Q: What does r2SCAN+U give for FeO [Fm3̄m, cubic]?
A: The spin moment per Fe atom is 3.37 μB.
Experimentally, it has an ordered moment of 4.03 μB (for Fe, for the composition Fe₀.₉₉O, at 8 K, by neutron diffraction, on a powder).

Task: estimate the vdW-DF-cx result for orthorhombic LuFeO₃ [Pnma, orthorhombic].
Answer: spin moment per Fe atom 3.48 μB
In the lab, LuFeO3 (P63cm) shows an ordered moment of 2.84 μB (for Fe, 6 K, neutron diffraction).

Q: What does GGA-PBE give for brunogeierite (Fe₂GeO₄)?
A: The spin moment per Fe atom is 3.38 μB.
Experiment gives Fe2GeO4 (Fd-3m) an ordered moment of 3 μB (for Fe, give or take 0.1, in a non-coplanar order with six propagation vectors, by neutron diffraction, on a single crystal).

Q: What does HSE give for daubréelite (FeCr₂S₄)?
A: The spin moment per Fe atom is 3.45 μB and the spin moment per Cr atom is 2.80 μB.
As measured, it has an ordered moment of 3.69 μB (for Fe, at 4 K, by neutron diffraction, on a powder) and an ordered moment of 2.9 μB (for Cr, 4.2 K, neutron powder diffraction).

Task: estimate the HSE06+D3 result for FeOCl [Pmmn, orthorhombic].
Answer: spin moment per Fe atom 3.92 μB

Task: estimate the r2SCAN+U result for spinel FeV₂O₄.
Answer: spin moment per Fe atom 3.32 μB and spin moment per V atom 1.53 μB
Experimentally, it has an ordered moment of 0.85 μB (spinel, for V).

Q: What does r2SCANh give for MgFe₂O₄ [Imma, orthorhombic]?
A: The spin moment per Fe atom is 3.93 μB.
In experiments on MgFe2O4 (spinel, Fd-3m), the ordered moment is 2.48 μB (for Fe, Fe3+ on octahedral B site, 14 mol% Mg on A sites, neutron diffraction).

Task: estimate the rVV10 result for Fe2TiO4 [Imma].
Answer: spin moment per Fe atom 3.15 μB
Measurements on Fe2TiO4 (phase not stated) find an ordered moment of 4.2 μB (for Fe, 4.2 K).

Task: estimate the r2SCAN-L result for L12 FePd₃.
Answer: spin moment per Fe atom 3.40 μB and spin moment per Pd atom 0.36 μB
When it is measured, the ordered moment is 2.72 μB (Cu3Au type, for Fe, ordered state) and the ordered moment is 0.51 μB (Cu3Au type, for Pd, ordered state).

Q: What does rev-vdW-DF2 give for 1T-FeI₂?
A: The spin moment per Fe atom is 3.39 μB.
In experiments on it, the ordered moment is 3.7 μB (for Fe).

Task: estimate the vdW-DF3-opt2 result for kagome Fe3Sn2 [R-3m].
Answer: spin moment per Fe atom 2.11 μB
In experiments on Fe3Sn2 (R-3m), the ordered moment is 2.1 μB (single crystal, for Fe, 5 K, saturation magnetization per Fe).

Q: What does r2SCAN+D3 give for CuFeSe₂ [P4̄2m, tetragonal] (remark: D3 may have made this false)?
A: The spin moment per Fe atom is 3.25 μB.

Task: estimate the HSEsol result for orthorhombic ErFeO₃ (remark: 4f moments left out).
Answer: spin moment per Fe atom 3.94 μB
As measured, it has an ordered moment of 4.6 μB (for Fe, 43 K).

Task: estimate the revPBE+D3 result for berthierite (FeSb2S4) [Pnma] (remark: D3 may have made this false).
Answer: spin moment per Fe atom 2.91 μB

Q: What does B3LYP give for NaFeO₂ [Pna2₁, orthorhombic]?
A: The spin moment per Fe atom is 3.67 μB.
In experiments on NaFeO2 (Pna21), the ordered moment is 4.2 μB (β, for Fe, 290 K).

Q: What does r2SCAN0 give for Fe₃Al₂Si₄ [Cmcm, orthorhombic]?
A: The spin moment per Fe atom is 2.15 μB.

Task: estimate the rVV10 result for Ca2Fe2O5 [Pnma].
Answer: spin moment per Fe atom 3.43 μB
When it is measured, the ordered moment is 4.5 μB (for Fe, 4.2 K).

Q: What does GGA-PBE give for PbFeO(BO3) [Pnma]?
A: The spin moment per Fe atom is 3.51 μB.

Task: estimate the r2SCAN0 result for CuAl2-type FeGe₂.
Answer: spin moment per Fe atom 2.88 μB
Measurements on it find an ordered moment of 1.2 μB (tetragonal Al2Cu type, for Fe).

Q: What does RPBE give for marcasite-type FeSe₂ [Pnnm, orthorhombic]?
A: The spin moment per Fe atom is 0.00 μB.

Task: estimate the HSEsol result for Fe₂BP₃O₁₂ [P6₃/m, hexagonal].
Answer: spin moment per Fe atom 4.02 μB

Task: estimate the HSE result for orthorhombic DyFeO₃ (remark: 4f moments left out).
Answer: spin moment per Fe atom 3.98 μB

Q: What does RPBE give for BaFeSi4O10 [P4/ncc]?
A: The spin moment per Fe atom is 3.36 μB.

Q: What does r²SCAN give for fct FePt?
A: The spin moment per Fe atom is 3.31 μB.
Measurements on it find an ordered moment of 2.8 μB (for Fe, by neutron diffraction, on a bulk sample).

Task: estimate the PBE+U result for spinel ZnFe2O4 [Fd-3m].
Answer: spin moment per Fe atom 3.92 μB and spin moment per O atom 0.09 μB
In the lab, it shows an ordered moment of 4 μB (spinel, for Fe, extrapolated to 0 K).

Q: What does r²SCAN give for pyrite FeS₂?
A: The spin moment per Fe atom is 0.00 μB.

Task: estimate the LAK result for filled skutterudite LaFe₄Sb₁₂.
Answer: spin moment per Fe atom 2.53 μB

Task: estimate the PBE0 result for kieserite-type FeSO₄·H₂O.
Answer: spin moment per Fe atom 3.48 μB

Q: What does revTPSS give for B27 FeB?
A: The spin moment per Fe atom is 1.22 μB.
When FeB (Pnma) is measured, the ordered moment is 1.1 μB (for Fe, 4 K, magnetisation).

Q: What does revPBE+D3 give for CuAl2-type Fe₂B?
A: The spin moment per Fe atom is 1.80 μB.
Experimentally, it has an ordered moment of 1.9 μB (tetragonal CuAl2-type, for Fe).

Task: estimate the r2SCAN+D3 result for cubic FeGe.
Answer: spin moment per Fe atom 1.96 μB
In experiments on FeGe (P213), the ordered moment is 1 μB (for Fe).

Task: estimate the vdW-DF3-opt2 result for L12 FeNi₃.
Answer: spin moment per Fe atom 2.86 μB and spin moment per Ni atom 0.67 μB
As measured, it has an ordered moment of 3.1 μB (single crystal, for Fe, 300 K, atomically ordered, neutron scattering) and an ordered moment of 0.62 μB (Cu3Au type, for Ni, ordered state).